Calculated properties

We ran DFT (PBEsol) on monoclinic TiMo3N4 [P2/m] ((001) in-plane biaxial strain of +3%) and found that its DOS near EF (about ±0.2 eV) is 0.468 states/eV per atom, its strain energy is 35.06 meV per atom and its half-trace of the in-plane stress tensor (compression negative) is 18.41 GPa. When tetragonal Ru2PtAl3 [P4/mmm] (at 5 GPa) is calculated with rMGGAC, the DOS near EF (about ±0.2 eV) is 0.374 states/eV per atom. When rhombohedral CuN2 [R-3m] is calculated with rev-vdW-DF2, the DOS near EF (about ±0.2 eV) is 0.331 states/eV per atom and the mean carrier speed at the Fermi energy is 6.507 10⁵ m/s. We ran r2SCAN+D3(BJ) on Hf3Te2 [I4/mmm] (+2.4% biaxial strain in the (001) plane, other dimensions held) and found that its DOS near EF (about ±0.2 eV) is 0.486 states/eV per atom, its strain energy is 19.97 meV per atom and its half-trace of the in-plane stress tensor (compression negative) is 5.003 GPa. When tetragonal Mg2ZrAu [I4/mmm] (fixed Mg2ZrCu cell) is calculated with HSE06 hybrid DFT, the DOS near EF (about ±0.2 eV) is 0.465 states/eV per atom. We ran vdW-DF3-opt1 on TiTe2 [P63/mmc] and found that its DOS near EF (about ±0.2 eV) is 0.481 states/eV per atom, its Voigt–Reuss–Hill shear modulus is 13.46 GPa, its VRH-averaged elastic modulus E is 35.87 GPa, its ΔE vs. 1T structure is 121.5 meV per atom and its Poisson's ratio νH in the Hill approximation is 0.333. We ran DFT-LDA on tetragonal Zr3Co2Cu [P4/mmm] and found that its DOS near EF (about ±0.2 eV) is 0.987 states/eV per atom. We ran HSE03 on orthorhombic RuWO5 [Amm2] and found that its DOS near EF (about ±0.2 eV) is 0.149 states/eV per atom. When hexagonal LaRhZn [P-62m] is calculated with MS2, the DOS near EF (about ±0.2 eV) is 0.500 states/eV per atom. We ran optB86b-vdW on monoclinic Ti2HfMoC4 [C2/m] and found that its DOS near EF (about ±0.2 eV) is 0.340 states/eV per atom. We ran HSE12s+SOC on orthorhombic WOs3 [Pmmn] and found that its DOS near EF (about ±0.2 eV) is 0.698 states/eV per atom. We ran r2SCAN meta-GGA on tetragonal MgPt2Al [P4/mmm] and found that its DOS near EF (about ±0.2 eV) is 0.267 states/eV per atom, its mean carrier speed at the Fermi energy is 7.742 10⁵ m/s, its Voigt–Reuss–Hill shear modulus is 70.00 GPa, its VRH-averaged elastic modulus E is 183.5 GPa, its elastic stiffness constant C11 is 255.9 GPa and its elastic stiffness constant C12 is 101.5 GPa. When trigonal Ni7Cu2 [P-31m] (at 12 GPa) is calculated with DFT (PBEsol), the DOS near EF (about ±0.2 eV) is 1.426 states/eV per atom, the degree of spin polarisation around EF is -71.99 % and the highest spin magnetic moment among all atomic sites is 0.534 μ_B. We ran DFT (PBEsol) on cubic Cu2Ge [Fm-3m] and found that its DOS near EF (about ±0.2 eV) is 0.375 states/eV per atom, its mean carrier speed at the Fermi energy is 10.49 10⁵ m/s, its Voigt–Reuss–Hill shear modulus is 20.45 GPa, its VRH-averaged elastic modulus E is 57.93 GPa, its elastic stiffness constant C11 is 131.7 GPa and its elastic stiffness constant C12 is 107.7 GPa. We ran DFT-LDA on Y3CuAg2Mg3 [P-62m] and found that its DOS near EF (about ±0.2 eV) is 0.874 states/eV per atom. When MgZnSSe [P2/m] (at 3 GPa) is calculated with vdW-DF-cx, the DOS near EF (about ±0.2 eV) is 0.176 states/eV per atom. We ran TM on tetragonal Ru2PtNiN [P4/mmm] (at 10 GPa) and found that its DOS near EF (about ±0.2 eV) is 1.189 states/eV per atom. When monoclinic AgCuSe2 [P2_1/c] is calculated with TASK, the DOS near EF (about ±0.2 eV) is 0.334 states/eV per atom. When monoclinic InAlTeO2 [Cm] is calculated with rVV10, the DOS near EF (about ±0.2 eV) is 0.119 states/eV per atom. When hexagonal ZrRuSi [P-62m] is calculated with TM, the DOS near EF (about ±0.2 eV) is 0.464 states/eV per atom. When rutile vanadium dioxide (+1.5% strain along the [110] axis, no transverse cell relaxation) is calculated with DFT-LDA, the DOS near EF (about ±0.2 eV) is 0.582 states/eV per atom, the degree of spin polarisation around EF is 74.37 % and the highest spin magnetic moment among all atomic sites is 0.971 μ_B. When tetragonal Ti5Zn2Al [I4/mmm] is calculated with DFT-LDA, the DOS near EF (about ±0.2 eV) is 1.069 states/eV per atom. When Nb2WSe6 [C2/m] is calculated with r2SCAN+SOC (remark: doubtful), the DOS near EF (about ±0.2 eV) is 0.279 states/eV per atom. We ran AM05 on AgCu5P [P4/mmm] (+2.4% biaxial strain in the (100) plane) and found that its DOS near EF (about ±0.2 eV) is 0.355 states/eV per atom. When Sc5Pt4Si [P4/mmm] is calculated with r2SCAN+rVV10 (remark: doubtful), the DOS near EF (about ±0.2 eV) is 0.466 states/eV per atom. We ran HISS on cubic Ca3ZnO [Pm-3m] ((110) in-plane biaxial strain of -1%) and found that its DOS near EF (about ±0.2 eV) is 0.409 states/eV per atom, its strain energy is 1.281 meV per atom and its half-trace of the in-plane stress tensor (compression negative) is -1.000 GPa. When tetragonal FeCo3Al2 [P4/mmm] ([001] axis strained uniaxially by +1%) is calculated with PBEsol+SOC, the DOS near EF (about ±0.2 eV) is 0.412 states/eV per atom, the highest spin magnetic moment among all atomic sites is 2.763 μ_B and the maximum absolute local orbital moment is 0.051 μ_B. We ran HSE12 on trigonal Cu2Al3 [P-3m1] (+2.4% strain along the [1-100] axis, no transverse cell relaxation) and found that its DOS near EF (about ±0.2 eV) is 0.182 states/eV per atom. We ran WC on RuPdP [F-43m] and found that its DOS near EF (about ±0.2 eV) is 0.413 states/eV per atom and its mean carrier speed at the Fermi energy is 6.893 10⁵ m/s. When orthorhombic Fe2AlB2 [Cmmm] ((001) in-plane biaxial strain of +1.6%) is calculated with DFT (PBEsol), the DOS near EF (about ±0.2 eV) is 0.560 states/eV per atom, the degree of spin polarisation around EF is -11.03 %, the highest spin magnetic moment among all atomic sites is 1.141 μ_B, the strain energy is 6.498 meV per atom and the half-trace of the in-plane stress tensor (compression negative) is 7.038 GPa. Measurements on unstrained Fe2AlB2 (Cmmm) find an ordered moment of 1.3 μB (for Fe, 8 K, neutron powder diffraction). When tetragonal CSi4 [I4_1/amd] is calculated with DFT-LDA, the DOS near EF (about ±0.2 eV) is 0.103 states/eV per atom. When tetragonal Sr4Mg5La [P4/mmm] is calculated with r2SCAN meta-GGA, the DOS near EF (about ±0.2 eV) is 0.930 states/eV per atom.